Calculated properties

crystal  space group  case  experimental value  functional  remark  result
SnSi3  P-4m2  -  -  GGA-PBE  -  theoretical band-gap energy 0.2 eV
trigonal AlCuNi  P3m1, #156  -  -  SevenNet-0 (machine-learned potential)  -  polycrystalline shear modulus in the Voigt-Reuss-Hill approximation 43.86 GPa; Young's modulus E in the Hill approximation 119.6 GPa; elastic constant C11 202.8 GPa; elastic constant C12 110.2 GPa; elastic constant C13 108.8 GPa; elastic constant C33 265.0 GPa
rocksalt calcium sulfide  -  pressurized to 3 GPa  CaS (Fm-3m) at ambient pressure: volume 23.03 Å³/atom (diffraction)  GGA-PBE  -  V/N 22 Å³ per atom
trigonal GaBP₂  P3m1, #156  pressurized to 6 GPa  -  GGA-PBEsol  -  lowest zone-center optical phonon frequency (negative if imaginary) 104.6 cm^-1
sphalerite (zinc sulfide)  -  under biaxial strain of +3% in the (001) plane  -  Stillinger-Weber (force field)  -  E(ε) − E(0) 9.207 meV/atom; mean biaxial stress (tension positive) 2.623 GPa
rhombohedral InScN₂  R-3m, #166  -  -  GGA-PBE  -  conduction-band effective mass 0.71 m0
GaAlN2  P3m1  +2% biaxial strain in the (0001) plane  -  HSE06@PBE  -  theoretical lowest direct bandgap 3.924 eV
zincblende aluminum arsenide  -  +4.5% strain along [001], no Poisson relaxation  -  GGA-PBE  -  lowest zone-center optical phonon frequency (negative if imaginary) 328.2 cm^-1
tetragonal AlNaSi  P4/nmm, #129  under biaxial strain of +2% in the (001) plane  -  r²SCAN  -  near-Fermi-level density of states (DOS, window half-width ≈ 0.2 eV) 0.119 states/eV per atom; E(ε) − E(0) 5.800 meV/atom; mean biaxial stress (tension positive) 2.116 GPa
PbTiO3  P4mm  at 4 GPa  PbTiO3 (P4mm) at ambient pressure: volume 12.66 Å³/atom (90 K, diffraction)  r²SCAN  -  V/N 12 Å³ per atom
cubic cesium hexachloroplumbate(IV)  Fm-3m, #225  under biaxial strain of +2.4% in the (001) plane  -  PET-MAD-S 1.6+D3(BJ) (machine-learned potential)  -  E(ε) − E(0) 1.582 meV/atom; mean biaxial stress (tension positive) 0.361 GPa
cubic potassium tantalate  -  -  thermal conductivity 13.4 W/(m K) (300 K, 3-omega)  GGA-PBEsol  doubtful  mean κ_lat (T = 300 K) 13.64 W/(m·K); direction-averaged lattice contribution to the thermal conductivity at 300 K with every element isotopically pure 13.72 W/(m·K)
trigonal GaCuNi  P3m1, #156  in the unit cell of NiCuAl  -  GGA-PBEsol  -  (ρλ)_ab 8.248 10⁻¹⁶ Ω m²; ρλ figure of merit for c-axis transport 8.836 10⁻¹⁶ Ω m²
orthorhombic CuIrW₂  Pmm2, #25  -  -  r²SCAN  -  Poisson's ratio (Voigt–Reuss–Hill average) 0.339; polycrystalline longitudinal elastic wave velocity v_l 4.988 km/s; polycrystalline transverse sound velocity 2.464 km/s; Debye temperature derived from elastic moduli 338.8 K
TaAl2B6  R-3m  -  -  PET-OMAD-S (machine-learned potential)  -  V/N 9 Å³ per atom
Pd  Fm-3m  at 10 GPa  Pd (Fm-3m) at ambient pressure: volume 14.71 Å³/atom (diffraction)  EAM (force field)  -  V/N 14 Å³ per atom
tetragonal Al₂InN₃  I-4m2, #119  (001) in-plane biaxial strain of -4.5%, no out-of-plane cell relaxation  -  optB88-vdW  doubtful  hole eff. mass (directional harmonic avg.) 0.585 m0
tetragonal ZrNbN₂  P4/nmm, #129  in the unit cell of HfZrN₂  -  GGA-PBEsol  -  near-Fermi-level density of states (DOS, window half-width ≈ 0.2 eV) 0.388 states/eV per atom
cubic gold(I) sulfide  Pn-3m, #224  pressurized to 2 GPa  Au2S (Pn-3m) at ambient pressure: volume 21.09 Å³/atom (diffraction)  GGA-PBEsol  -  V/N 23 Å³ per atom
LuPd3  Pm-3m  -  -  PET-OMAD-S (machine-learned potential)  without LO-TO splitting  highest Γ-point phonon frequency 169 cm^-1
LuCuS2  P3m1  -  -  GGA-PBEsol  -  polycrystalline shear modulus in the Voigt-Reuss-Hill approximation 38.82 GPa; Young's modulus E in the Hill approximation 101.7 GPa; elastic constant C11 155.5 GPa; elastic constant C12 57.09 GPa; elastic constant C13 54.17 GPa
trigonal AlInN₂  P3m1, #156  under biaxial strain of +0.8% in the (0001) plane  -  SevenNet-l3i5 (machine-learned potential)  -  E(ε) − E(0) 1.618 meV/atom; mean biaxial stress (tension positive) 2.412 GPa
w-boron nitride  -  pressurized to 10 GPa  BN (cubic, F-43m): Poisson's ratio 0.121 (298 K, isotropic aggregate average from single-crystal elastic constants); BN (wurtzite, P63mc) at ambient pressure: longitudinal speed of sound 16000 m/s (orientational average, inelastic X-ray scattering), transverse speed of sound 11450 m/s (orientational average, inelastic X-ray scattering)  GGA-PBEsol  -  elastic constant C13 78.26 GPa; elastic constant C33 1127 GPa; elastic constant C44 343.8 GPa; Poisson's ratio (Voigt–Reuss–Hill average) 0.136; polycrystalline longitudinal elastic wave velocity v_l 16.37 km/s; polycrystalline transverse sound velocity 10.63 km/s
Nb3Ir  Pm-3n  -  volume 16.92 Å³/atom (diffraction)  GGA-PBEsol  -  V/N 17 Å³ per atom